DFT results

Task: estimate the LDA result for a nanosheet of Hf$_{4}$SeS$_{3}$Te$_{4}$ in P3m1 (1 monolayer).
Answer: calculated band gap 0.00 eV

Task: estimate the PET-OMat-S (machine-learned potential) result for the (100) surface of Ni2InBi in Pmn21 (6.0 Å film).
Answer: surface energy 0.89 J/m²

Task: estimate the PBE0@PBE result for a nanosheet of MoSeTe in P6$_{3}$mc (2L) (remark: doubtful).
Answer: ionization potential 4.70 eV

Task: estimate the r2SCAN+D3(BJ) result for a nanosheet of MoSeS in C2/m (2L).
Answer: electron affinity 4.11 eV

Task: estimate the revPBE result for a (010) film of Ga2AlP3 (about 12 Å thick ({110} on the underlying cubic axes), with Sb for the outermost P).
Answer: ionization potential 4.17 eV

Q: What does GGA-PBEsol give for HfSi$_{3}$O$_{8}$ in Immm?
A: The energy of formation is -2.80 eV per atom.

Q: What does GGA-PBE give for a neutral C monovacancy in Hf$_{2}$ZrCN$_{2}$ in I4/mmm (30-atom supercell, referenced to the pure elements)?
A: The defect formation energy is 1.69 eV.

Task: estimate the AM05 result for a neutral Sn monovacancy in SnO$_{2}$ in I$\bar{4}$2d (supercell of 24 atoms).
Answer: net spin moment of the cell 4 μB and largest spin moment on one atom 1.022 μB

Task: estimate the PBE+D3(BJ) result for MgZn2S2Se in I-4m2.
Answer: hole mass (harmonic mean over directions) 0.405 m_e

Task: estimate the HSE result for zircon-type ScPO$_{4}$.
Answer: calculated band gap 6.79 eV
As measured, it has an optical gap of 7.0 eV (single crystal, excitonic).

Q: What does GGA-PBE give for a nanosheet of ordered GeTe0.5S0.5Se?
A: The mean distance to the nearest neighbour is 2.569 Å, the height between the outermost atoms is 3.613 Å, the lattice constant a is 7.360 Å, the lattice constant b is 12.42 Å, the mean distance from S to its 3 nearest neighbours is 2.478 Å and the mean distance from Te to its 3 nearest neighbours is 2.768 Å.

Q: What does GGA-PBEsol give for a substitutional Pb impurity at the Si site in LaAlSi in I4$_{1}$md (1/10 substitution)?
A: The lattice constant a is 4.302 Å, the lattice constant c is 14.71 Å, the mean distance from the doped site to its 3 nearest neighbours is 2.622 Å and the change in volume per atom is 2.080 %.

Task: estimate the GGA-PBEsol result for B31 NiSi.
Answer: lattice constant a 5.118 Å, lattice constant b 3.353 Å and lattice constant c 5.508 Å
Experimentally, NiSi (Pnma) has a = 5.173, b = 3.338, c = 5.605 Å (diffraction, on the paper's own axes).

Task: estimate the GGA-PBE result for Mn2SbAs in P-6m2 (remark: doubtful: the cell and its end members may not have kept one structure).
Answer: energy of mixing from MnSb and MnAs in the P63/mmc structure 34.15 meV/atom

Task: estimate the r2SCAN+D3(BJ) result for a nanosheet of SiSSe in P3m1 (3L) (remark: doubtful).
Answer: ionization potential 6.27 eV

Q: What does GGA-PBEsol give for the (11$\bar{2}$0) ordered InP$_{0.8}$Sb$_{0.2}$ surface in R3m (6.4 Å slab)?
A: The ionization potential is 5.08 eV.

Task: estimate the WC result for the (11$\bar{2}$0) ordered Hg$_{0.5}$Zn$_{0.5}$Se surface in R3m (10.4 Å slab) (remark: doubtful: it includes the strain energy of another functional's geometry).
Answer: surface energy 0.23 J/m²

Q: What does r2SCAN+D3(BJ)-ATM give for In2SeS in Pmn21?
A: The volume is 25.5 Å³ per atom.

Q: What does r2SCAN+D3(BJ) give for a substitutional Se impurity at the Cl site in SiS2-type BeCl$_{2}$ (1/20 substitution)?
A: The substitution energy is 2.93 eV.

Q: What does GGA-PBE give for a neutral Na monovacancy in Na$_{2}$PtO$_{2}$ in Immm (35-atom supercell at -1.2% (001) epitaxial strain)?
A: The mean outward shift of the defect site's first shell of neighbours is 0.104 Å and the largest shift of a host atom is 0.238 Å.

Q: What does HSE06@PBE give for 3R-GaSe?
A: The calculated band gap is 1.70 eV.
When it is measured, the band gap is 2.1 eV (Photoluminescence).

Q: What does GGA-PBE give for KCdCl$_{3}$ in Pnma?
A: The lattice constant a is 9.043 Å, the lattice constant b is 4.060 Å, the lattice constant c is 14.77 Å, the density is 3.159 g/cm³, the mean distance to the nearest neighbour is 2.734 Å and the shortest distance between two atoms is 2.535 Å.
Experiment gives KCdCl3 (Pnma) a density of 3.33 g/cm³ (E24).

Q: What does PBEsol+D3 give for a nanosheet of ordered Sb$_{2}$Se$_{1.5}$Te$_{1.5}$ in Pm (1 monolayer) (remark: doubtful)?
A: The ionization potential is 5.31 eV.

Q: What does GGA-PBEsol give for the (11-20) surface of AuCuSn2 in P-3m1 (4.3 Å film)?
A: The work function is 4.48 eV.